First-principles data

compound, symmetry, case, functional, remark, V/N [A^3/atom], observed
cristobalite-type BAsO4, I-4, -, PET-OMAD-S (machine-learned potential), -, 11.6, volume = 11.26 Å³/atom (diffraction)
Hg₂TeS, P4̄m2, -, PET-OMAD-S (machine-learned potential), -, 29.8, -
TiPbO₃, P4mm, (001) plane strained biaxially by +2.25%, PBE, doubtful: it relaxed to a cell whose proportions differ from the given one's by over 8%, 13.9, "unstrained TiPbO3 (P4mm): volume = 12.62 Å³/atom (298 K, diffraction)"
Ga₃AlP₄, P4̄3m, -, PBEsol, -, 20.2, -
YRu2Si2, I4/mmm, -, LDA, -, 15.9, -
rock-salt NaF, -, uniaxial [110] strain of -3%, PBEsol, -, 12.2, "unstrained NaF (Fm-3m): volume = 12.49 Å³/atom (341 K, diffraction)"
AlB₂N₃, I4̄m2, -, r²SCAN, -, 7.3, -
stannite Cu2ZnGeSe4, I-42m, -, PET-OMAD-S (machine-learned potential), -, 21.4, volume = 21.73 Å³/atom (diffraction)
half-Heusler CoTiSb, -, -, optB88-vdW, -, 17.2, -
Ga₃Pt₂, P3̄m1, -, PW91, -, 17.0, volume = 15.95 Å³/atom (diffraction)
Mg₂CaSb₂, P3̄m1, (0001) plane strained biaxially by +0.5%, PBEsol, -, 28.0, unstrained Mg2CaSb2 (P-3m1): volume = 28.51 Å³/atom (diffraction)
Al₃N₂Sb, P3m1, -, PBEsol, -, 14.8, -
layered RhLiO₂, -, -, PBE, -, 9.8, -
sphalerite ZnTe, -, pressure: 1 GPa, PBE+U, -, 28.6, ZnTe (F-43m) at ambient pressure: volume = 28.22 Å³/atom (diffraction)
SnSiO₄, Cmmm, -, SevenNet-l3i5 (machine-learned potential), -, 10.1, -
Pd2In3, P-3m1, -, PBE, -, 20.7, -